DFT results

crystal & symmetry & system & lab value & method & remark & result \\
\hline
VAs & I41md & - & VAs (Pnma): band gap 0 eV (metallic, no gap) & r2SCAN+rVV10 & - & calculated VBM–CBM gap 0.00 eV \\
tetragonal Al$_{5}$PtNi$_{2}$ & I4/mmm & - & - & PBEsol & - & bulk elastic modulus 155 GPa \\
triclinic C$_{6}$H$_{17}$BiN$_{2}$O$_{5}$ & P-1 & - & - & r2SCAN+D3(BJ) & - & cell volume per atom 8.7 Å³ per atom \\
rhombohedral Ge$_{3}$SiC$_{6}$ & R3m & - & - & BEEF-vdW & - & cell volume per atom 11.1 Å³ per atom \\
tetragonal Ti$_{5}$CuNi$_{2}$ & P4/mmm & - & - & PBEsol & - & average DOS within approximately ±0.4 eV of the Fermi level 1.496 states/eV per atom; largest normal-mode wavenumber at the simulation cell's Brillouin-zone center 280.4 cm⁻¹; energy difference ΔE with respect to the I4/mmm ordered configuration -1.213 meV per atom \\
tetragonal LaYTa$_{2}$O$_{8}$ & I-4 & - & - & r2SCAN & - & calculated VBM–CBM gap 4.96 eV \\
rhombohedral SrBi$_{2}$PbO$_{6}$ & R3 & - & - & r2SCAN & - & strong-absorption onset (α = 10 μm⁻¹) 2.373 eV; reflectance (589 nm) 21.83 %; real refractive index (589 nm) 2.754; Im(ñ) at 589 nm 0.007; real refractive index (193 nm) 1.747; Im(ñ) at 193 nm 1.611 \\
trigonal CrTiNbN$_{3}$ & P3m1 & +1.5% biaxial strain in the (10-10) plane & - & SevenNet-0 (machine-learned potential) & - & E$_{strain}$ 2.261 meV per atom; average in-plane stress (σ$_{xx}$ + σ$_{yy}$)/2 (tensile > 0) 2.614 GPa \\
orthorhombic K$_{4}$Au$_{2}$PBi & Amm2 & +2% uniaxial strain along [100], other dimensions held & - & r2SCAN & - & E$_{strain}$ 0.918 meV per atom; uniaxial stress (tension positive) 0.487 GPa \\
hexagonal CoGe & P6$_{3}$/mmc & - & - & r2SCAN & doubtful & avg. Fermi velocity v$_{F}$ 5.148 10⁵ m/s \\
Pb3F4Br2 & P-3m1 & - & - & HSE06 & - & bulk elastic modulus 13 GPa \\
rhombohedral SnBi$_{2}$ZrO$_{6}$ & R3 & - & - & HSE06 & - & calculated VBM–CBM gap 2.60 eV \\
trigonal Mg$_{4}$SnSiO$_{8}$ & P3m1 & +2% uniaxial strain along [1-100] & - & HSE03 & - & calculated VBM–CBM gap 4.49 eV \\
trigonal RePtS$_{3}$Se & P3m1 & - & - & r2SCAN & doubtful: it includes the strain energy of another functional's geometry & heat of formation -0.30 eV atom⁻¹ \\
NaVS2 & R3m & - & - & r2SCAN & not the ground state; doubtful: the cells may be in different spin or electronic states, so their differences needn't come from the stated change & average DOS within approximately ±0.2 eV of the Fermi level 0.451 states/eV per atom; avg. Fermi velocity v$_{F}$ 0.698 10⁵ m/s; maximum local spin moment 1.861 μ_B \\
tetragonal HfZrTi$_{2}$Mn$_{2}$Ru$_{2}$ & P-4m2 & - & - & PBEsol & - & cell volume per atom 14.8 Å³ per atom \\
rhombohedral Y$_{5}$C & R-3m & - & - & PBEsol & - & cell volume per atom 26.7 Å³ per atom \\
trigonal Pt$_{4}$TiSSe$_{9}$ & P3m1 & - & - & r2SCAN+rVV10 & - & elastic stiffness coefficient c$_{44}$ 18.76 GPa; Poisson's ratio (Hill) 0.241 \\
rhombohedral ZnGa$_{2}$SnO$_{6}$ & R3 & - & - & LDA & - & CBM effective mass 0.21 m0 \\
Fe6AlGaB & P-6 & no spin & - & MS-PBEl & - & cell volume per atom 10.4 Å³ per atom \\
tetragonal LaTi$_{2}$B$_{2}$ & I4/mmm & - & - & TM & - & average DOS within approximately ±0.2 eV of the Fermi level 0.761 states/eV per atom \\
monoclinic La$_{2}$NiCu & P2$_{1}$/m & - & - & r2SCAN & - & cell parameter a 5.957 angstrom; lattice parameter b 4.469 angstrom; cell length c 7.668 angstrom; D$_{calc}$ 6.907 g/cm^3; mean NN distance 2.771 angstrom; lattice parameter β (conventional cell) 109.5 degrees \\
monoclinic CrSbS$_{2}$ & C2/m & - & - & r2SCAN & - & average DOS within approximately ±0.4 eV of the Fermi level 0.150 states/eV per atom; maximum local spin moment 2.840 μ_B \\
monoclinic Ga$_{8}$AsP$_{3}$Sb$_{4}$ & C2 & - & - & PET-OMAD-S (machine-learned potential) & - & bulk elastic modulus 62 GPa \\